Calculated properties

VCu2RbS4 (Ama2) was studied in hybrid DFT (HSE06), where its calculated band gap Eg equals 2.1 eV. In the lab, it shows a band gap of 1.45 eV (optical measurement).

MgNiRhO4 (Imma) was studied in hybrid DFT (HSE06), where its calculated band gap Eg equals 0.1 eV.